GGA-PBE gives the (010) surface of indium gallium antimonide (InGa2Sb3) (Imm2) (d_slab = 13.5 Å) a mean NN distance of 2.712 Å, a z_max − z_min of the slab's atomic positions of 11.99 Å and a smallest interatomic separation of 2.671 Å.

GGA-PBEsol predicts that FeCu3Co4Mn4Ni4 (I4mm) has a total magnetic moment per atom of 1.31 μ_B/atom.

HSE gives CdAl2Se4 (C2) a theoretical band gap of 3.11 eV. When CdAl2Se4 (I-4) is measured, the band gap is 3.08 eV (13 K, optical energy gap).

GGA-PBE gives indium arsenide (InAs) (I-4m2) (biaxially strained by -1% in the (001) plane) a theoretical HOMO-LUMO gap of 0.000 eV.

GGA-PBE gives barium strontium calcium fluoride (BaSrCa4F12) (C2/m) a mean separation ⟨d⟩ between barium and its 8 closest neighbors of 2.620 Å and a mean separation ⟨d⟩ between strontium and its 8 closest neighbors of 2.511 Å.

GGA-PBEsol gives a neutral F interstitial in HfZr3O8 (Pmm2) (24-atom cell) a cell spin magnetic moment of 0.997 Bohr magnetons and a largest local magnetic moment (spin contribution) of 0.088 Bohr magnetons.

HSE predicts that the (11-20) surface of cadmium mercury telluride (CdHgTe2) (R3m) (d_slab = 9.2 Å) has a theoretical smallest direct gap of 1.646 eV.

r²SCAN predicts that Ge3Sn(110) surface (C2/m) (hydrogen-terminated film, 8.0 Å thick) (remark: doubtful: it includes the strain energy of another functional's geometry) has a surface formation energy with respect to the bulk and H2 molecules of 0.402 J/m2.

GGA-PBEsol predicts that Co at a substitutional site (CoPt) in Pt (Fm-3m) (substituted fraction x = 1/27) has a DOS within ~0.4 eV of EF of 1.453 states/eV per atom, a spin polarisation near the Fermi level of -8.58 %, a cell spin magnetic moment of 3.718 Bohr magnetons and a largest local magnetic moment (spin contribution) of 2.107 Bohr magnetons.

WC gives the (11-20) surface of Pb4SnSe4Te (R3m) (4.3 Å film) a valence band maximum below the vacuum level of 4.64 eV.

r²SCAN predicts that tungsten titanium oxide (WTiO4) (Pmmm) has a heat of formation of -2.62 eV atom⁻¹.

GGA-PBE predicts that fcc Ca(110) surface (d_slab = 17.4 Å) has a workfunction of 2.81 eV. Measurements on Ca (Fm-3m) find a work function of 2.87 eV.

GGA-PBEsol gives NiAs-type MoN(10-10) surface (d_slab = 5.0 Å) a workfunction of 5.06 eV. In experiments on MoN (phase not stated), the work function is 5.33 eV (capacitor top electrode material).

DFT-LDA gives tin copper oxide (SnCuO2) (P4mm) (remark: doubtful) a DOS within ~0.4 eV of EF of 0.436 states/eV per atom.

PET-MAD-S 1.6 (machine-learned potential) predicts that InGa6As2Sb5 (R3m) has a heat of formation of -0.25 eV atom⁻¹.

PET-OMat-S (machine-learned potential) predicts that Hf5Co4Ni (P4/mmm) has a shear modulus (VRH average) of 52.25 GPa, a VRH Young's modulus of 139.8 GPa, an elastic stiffness constant C11 of 213.5 GPa, an elastic stiffness constant C12 of 104.8 GPa, an elastic stiffness constant C13 of 110.8 GPa and an elastic stiffness constant C33 of 216.3 GPa.

r²SCAN gives a neutral Ti vacancy in TiO2-II (Pbcn) (24-atom cell, O-rich) an E_form of 5.95 eV.

r²SCAN+D3(BJ) predicts that S-site P (PS) (site 3 of 7) in Sn4S7Se (P3m1) (substituted fraction x = 1/21) has an a-axis length of 3.698 Å, a lattice parameter c of 23.59 Å, an average of the 3 shortest interatomic distances from the doping site of 2.574 Å and a ΔV/V (per-atom volumes) of -0.372 %.

SevenNet-l3i5 (machine-learned potential) gives indium gallium aluminum antimonide (InGa2AlSb4) (Cm) a heat of formation of -0.14 eV atom⁻¹.

GGA-PBEsol predicts that aluminum tantalum oxide (AlTaO4) (Cmc21) has a theoretical band gap of 3.30 eV.

r²SCAN predicts that the Ag-In compound Ag3In (C2/m) (remark: doubtful) has a DOS within ~0.2 eV of EF of 0.275 states/eV per atom.

HSE06@PBE predicts that zinc-blende CdSe(110) surface (d_slab = 13.2 Å) has a theoretical band gap of 1.81 eV. Experiment gives bulk CdSe (sphalerite, F-43m) a band gap of 1.7 eV (300 K, direct).

PBE+D3(BJ) gives Se-site Cl (ClSe) in HfSSe (P3m1) (substituted fraction x = 1/9) a ΔE_sub of -0.68 eV.

GGA-PBEsol gives Si2GeN4 (I-42d) (remark: doubtful: it includes the strain energy of another functional's geometry) a heat of formation of -0.83 eV atom⁻¹.

PET-OMAD-S (machine-learned potential) gives Sr2Cl3I (P-6m2) an atomic volume of 42.0 Å^3/atom.

HSE06@PBE predicts that Zn3SSe2(11-20) surface (P3m1) (d_slab = 4.0 Å) has a theoretical band gap of 3.55 eV.

GGA-PBEsol gives the (101) surface of nickel boride (Ni2B) (I4/mcm) (d_slab = 6.4 Å) a workfunction of 4.99 eV.

GGA-PBEsol predicts that PdNi (R-3m) has a DOS within ~0.2 eV of EF of 1.578 states/eV per atom, a ⟨vF⟩ of 2.944 10⁵ m/s, a spin polarisation near the Fermi level of -76.28 % and a largest local magnetic moment (spin contribution) of 0.836 Bohr magnetons.

PBEsol+D3(BJ) gives Sn3SiGe2O12 (P2) (remark: doubtful: it includes the strain energy of another functional's geometry) a heat of formation of -1.75 eV atom⁻¹.

PBE+D3 gives a sheet of vulcanite (CuTe) (Pmmn) (1 layer) a heat of formation of 0.10 eV atom⁻¹.

GGA-PBEsol predicts that antifluorite Ca2Si(111) surface (d_slab = 12.4 Å) has a valence band maximum below the vacuum level of 2.87 eV.

PET-MAD-S 1.6 (machine-learned potential) gives S substituting for Br in a sheet of Y2C2IBr (1 in 4) a ΔE_sub of 0.56 eV.